{"compound": "orthorhombic AcF11Np2", "space_group": "Ibam, #72", "method": "r²SCAN+U", "volume [Å³ per atom]": 18.9}
{"compound": "tetragonal Cu5Pt2Rh", "space_group": "I4/mmm, #139", "method": "r²SCAN", "volume [Å³ per atom]": 12.8}
{"compound": "cubic AuZn2Zr", "space_group": "F-43m, #216", "method": "r²SCAN", "volume [Å³ per atom]": 16.9}
{"compound": "monoclinic Cu2Li2PaTe4", "space_group": "C2/m, #12", "method": "r²SCAN+rVV10", "volume [Å³ per atom]": 25.4}
{"compound": "hexagonal B2Dy3Ni13", "space_group": "P6/mmm, #191", "method": "r²SCAN", "volume [Å³ per atom]": 12.4}
{"compound": "cubic InIrNiZr", "space_group": "F-43m, #216", "method": "r²SCAN", "volume [Å³ per atom]": 16.5}
{"compound": "monoclinic Ge2NiSc2", "space_group": "C2/m, #12", "method": "r²SCAN", "volume [Å³ per atom]": 17.0}
{"compound": "tetragonal Al3CoNi12", "space_group": "P4/mmm, #123", "method": "r²SCAN", "volume [Å³ per atom]": 10.9}
{"compound": "orthorhombic AgCu5Sc6", "space_group": "Cmmm, #65", "method": "r²SCAN", "volume [Å³ per atom]": 17.5}
{"compound": "hexagonal Ba3IrN3", "space_group": "P63/m, #176", "method": "r²SCAN", "volume [Å³ per atom]": 22.8}
{"compound": "Cs2HfTe3O12", "space_group": "R-3m", "method": "r²SCAN", "volume [Å³ per atom]": 15.3}
{"compound": "tetragonal AuCa2Cu3Ge4", "space_group": "P-4m2, #115", "method": "r²SCAN", "volume [Å³ per atom]": 18.0}
{"compound": "hexagonal HfIrNi", "space_group": "P63/mmc, #194", "method": "r²SCAN", "volume [Å³ per atom]": 14.7}
{"compound": "triclinic FeLi4O12Po2Sb", "space_group": "P1, #1", "method": "r²SCAN", "volume [Å³ per atom]": 10.7}
{"compound": "tetragonal Ga2HfTi", "space_group": "I41md, #109", "method": "r²SCAN", "volume [Å³ per atom]": 17.5}
{"compound": "K3TmV2O8", "space_group": "P-3m1", "method": "r²SCAN", "volume [Å³ per atom]": 16.0, "measured": "volume 16.29 Å³/atom (293 K, diffraction)"}